Within LAK, CuIn in #187 (same cell size and shape as AgIn) is found to have a DOS within ~0.2 eV of E_F of 0.349 states/eV per atom and a ⟨v_F⟩ of 10.21 10⁵ m/s.
Within r2SCAN, a free-standing 2D crystal of Ge2Bi2Te is found to have a DOS within ~0.2 eV of E_F of 0.522 states/eV per atom.
Within LAK, NbMoCN in P3m1 (+1.5% uniaxial strain along [0001], other dimensions held) is found to have a DOS within ~0.2 eV of E_F of 0.274 states/eV per atom and a ⟨v_F⟩ of 3.637 10⁵ m/s.
Within PBE, Fe2Ni in C2/m (+1% biaxial strain in the (001) plane) is found to have a DOS within ~0.2 eV of E_F of 0.776 states/eV per atom, a degree of spin polarisation around E_F of -49.01 % and a highest spin magnetic moment among all atomic sites of 2.638 μB.
HfTi2NiSi4 in Pm (-3% biaxial strain in the (010) plane) was studied in PBEsol, where its DOS within ~0.2 eV of E_F equals 0.507 states/eV per atom, its strain energy per atom equals 20.35 meV/atom and its mean in-plane stress (negative in compression) equals -7.682 GPa.
Hf4PtCd in #12 was studied in r2SCAN, where its DOS within ~0.2 eV of E_F equals 0.551 states/eV per atom.
Within AM05, cubic zirconium nitride is found to have a DOS within ~0.2 eV of E_F of 0.325 states/eV per atom, a ⟨v_F⟩ of 10.39 10⁵ m/s, a shear modulus (VRH average) of 163.5 GPa, an E_Hill of 407.9 GPa, a C11 of 592.0 GPa and a C12 of 107.9 GPa. Measurements on it find a shear modulus of 160 GPa, a Young's modulus of 510 GPa (fcc), a C11 of 471 GPa (295 K, neutron scattering) and a C12 of 88 GPa (295 K, neutron scattering).
Within PBE+D3(BJ), TaMoSe4 in P-6m2 (-1.5% biaxial strain in the (0001) plane) is found to have a DOS within ~0.2 eV of E_F of 0.438 states/eV per atom, a strain energy per atom of 6.632 meV/atom and a mean in-plane stress (negative in compression) of -3.370 GPa.
Within PBEsol, ordered Ge0.5SiSn0.5C in #156 (+3.6% (0001) biaxial strain, out-of-plane dimension fixed) is found to have a DOS within ~0.2 eV of E_F of 0.114 states/eV per atom, a strain energy per atom of 31.41 meV/atom and a mean in-plane stress (negative in compression) of 8.397 GPa.
C15 LaMg2 in Fd-3m was studied in PBE, where its DOS within ~0.2 eV of E_F equals 0.957 states/eV per atom.
Within LDA, SbTaAs2F2 in #187 is found to have a DOS within ~0.2 eV of E_F of 0.277 states/eV per atom.
Pt3NiTe4 in #160 was studied in rev-vdW-DF2, where its DOS within ~0.2 eV of E_F equals 0.489 states/eV per atom.